Within DFT (PBEsol), the (110) tetragonal TiCo₂Sn surface in No. 123 (film thickness 6.5 Å) is found to have a work function of 4.46 eV.
Within BLYP, monoclinic TaNbSnO₆ in No. 8 is found to have a volume of 15.5 Å³ per atom.
tetragonal SnS in No. 87 was studied in PET-OMAD-S (machine-learned potential), where its volume equals 28.6 Å³ per atom. Measurements on SnS (Pnma) find a volume of 24.54 Å³/atom (diffraction).
Within HSE06 hybrid DFT, monoclinic Cu₂In₂TeS₃ in No. 5 is found to have a theoretical band gap of 1.19 eV.
Rb2MgFeH6 in P-3m1 was studied in HSE06 hybrid DFT, where its formation energy equals -0.25 eV per atom.
A neutral vacancy on the Pd sublattice (5-fold site) in tetragonal Sr₂Pd₃AgBi₄ in No. 115 (30 atoms/cell) was studied in r2SCAN meta-GGA, where its mean outward shift of the defect site's first shell of neighbours equals -0.144 Å and its largest shift of a host atom equals 0.498 Å.
Within MS-PBEl, tetragonal TaNb₃Mn₂Ru₆ in No. 107 is found to have a density of states within about 0.4 eV of the Fermi level of 0.586 states/eV per atom, a spin polarisation near the Fermi level of 10.54 % and a largest spin moment on one atom of 3.831 μB.
Within PET-OMAD-S (machine-learned potential), Ti3Pd7 in C2/m is found to have a lowest optical phonon at the zone centre (negative if imaginary) of 84.89 cm⁻¹.
Substitutional As on the Ge site (5-fold site) in tetragonal LaRuGe₃ in No. 107 (1/15 substitution) was studied in HISS, where its density of states within about 0.4 eV of the Fermi level equals 0.287 states/eV per atom.
Within HSE06 hybrid DFT, the (10-10) surface of MnNi3Ga2 in P-3m1 (10.5 Å film) is found to have a magnetic moment of 0.85 μB per atom.
ScAgF4 in P21/c was studied in r2SCAN+D3(BJ) (remark: doubtful: it includes the strain energy of another functional's geometry), where its formation energy equals -3.21 eV per atom.
Within DFT (PBEsol), substitutional Bi on the Te site in orthorhombic HfSnS₂Te₂ in No. 74 (1/8 substitution) is found to have a density of states within about 0.4 eV of the Fermi level of 0.228 states/eV per atom.
Substitutional Cd on the Sc site (site 2 of 2) in triclinic Sc₂BiSbTe₆ in No. 1 (1/6 substitution) was studied in DFT-LDA (remark: doubtful: it includes the strain energy of another functional's geometry), where its substitution energy equals 3.11 eV.
The (100) surface of V3Si2 in P4/mbm (9.5 Å film) was studied in r2SCAN meta-GGA, where its surface energy equals 2.77 J/m².
Within HSE06 hybrid DFT, a (001) slab of In₂HfO₅ (approximately 11 Å thick, indexed in the unit cell of the ordered structure) is found to have an ionization energy of 7.07 eV.
the (110) tetragonal Sr₂Ca surface in No. 139 (film thickness 11.6 Å) was studied in HSE06 hybrid DFT, where its work function equals 2.59 eV.
tetragonal CrFePd₆ in No. 123 was studied in DFT (PBEsol), where its volume equals 14.1 Å³ per atom.
A neutral Mg-on-Sn antisite in MgGa2SnN4 in Pm (32-atom cell, from the pure elements) was studied in AM05 (remark: doubtful: it includes the strain energy of another functional's geometry), where its formation energy equals 1.45 eV.
Within r2SCAN meta-GGA, substitutional Ge on the Si site in trigonal Sc₃Zn₄Si₂ in No. 157 (1/6 substitution) is found to have a lattice constant a of 6.479 Å, a lattice constant c of 4.082 Å, a mean distance from the doped site to its 9 nearest neighbours of 2.726 Å and a change in volume per atom of 0.451 %.
Within r2SCAN-L, triclinic Zr₅TaAsN₅ in No. 1 (two widely spaced dopants) is found to have a density of states within about 0.4 eV of the Fermi level of 0.370 states/eV per atom.
Within r2SCAN+rVV10, a neutral vacancy on the Se sublattice (site 2 of 7) in monoclinic TaW₃SSe₇ in No. 8 (24 atoms/cell) (remark: doubtful: the average over energy may be far from the value at the Fermi level itself, and can even change the other way) is found to have a density of states within about 0.4 eV of the Fermi level of 0.123 states/eV per atom.
Within DFT (PBEsol), Mn3Co in Pm-3m (remark: doubtful) is found to have a lattice constant a of 3.440 Å.
Within PET-OMAD-S (machine-learned potential), the (11-20) surface of BaRhCu2 in R-3m (8.5 Å film) is found to have a surface energy of 1.11 J/m².
Substitutional Se on the S site in hexagonal Sc₂S in No. 186 (1/8 substitution) was studied in GAM (remark: doubtful: it includes the strain energy of another functional's geometry), where its substitution energy equals 0.90 eV.
Within r2SCAN meta-GGA, the (11-20) rhombohedral Zr₂Nb₂C₃ surface in No. 166 (film thickness 6.4 Å) is found to have a density of states within about 0.2 eV of the Fermi level of 0.670 states/eV per atom.
Within HSE06 hybrid DFT, the (010) monoclinic Rh₄NiZn surface in No. 12 (film thickness 7.9 Å) (remark: doubtful: it includes the strain energy of another functional's geometry) is found to have a surface energy of 2.46 J/m².
trigonal CrMo₃C₂N₂ in No. 156 was studied in DFT-LDA (remark: doubtful: it includes the strain energy of another functional's geometry), where its formation energy equals -0.48 eV per atom.
orthorhombic Cs₂Rh₂NiS₄ in No. 69 was studied in DFT-LDA (remark: doubtful: it includes the strain energy of another functional's geometry), where its formation energy equals -0.87 eV per atom.
Within rVV10, a free-standing 2D crystal of monoclinic PdV₂S₂Se₄ in No. 12 (2-layer) is found to have a cleavage energy of 0.53 J/m².
A free-standing 2D crystal of monoclinic KOsOBr₄ in No. 12 (1L) was studied in HSE06+D3(BJ) (remark: doubtful), where its density of states within about 0.2 eV of the Fermi level equals 0.244 states/eV per atom and its largest spin moment on one atom equals 0.164 μB.
Substitutional Pd on the Y site in fergusonite YTaO₄ in No. 15 (1/4 substitution) was studied in r2SCAN meta-GGA, where its net spin moment of the cell equals 1 μB and its largest spin moment on one atom equals 0.652 μB.
A neutral vacancy on the Ta sublattice in hexagonal TaW₄N₅ in No. 187 (40-atom cell, chemical potentials of the pure elements) was studied in DFT (PBEsol), where its formation energy equals 0.72 eV.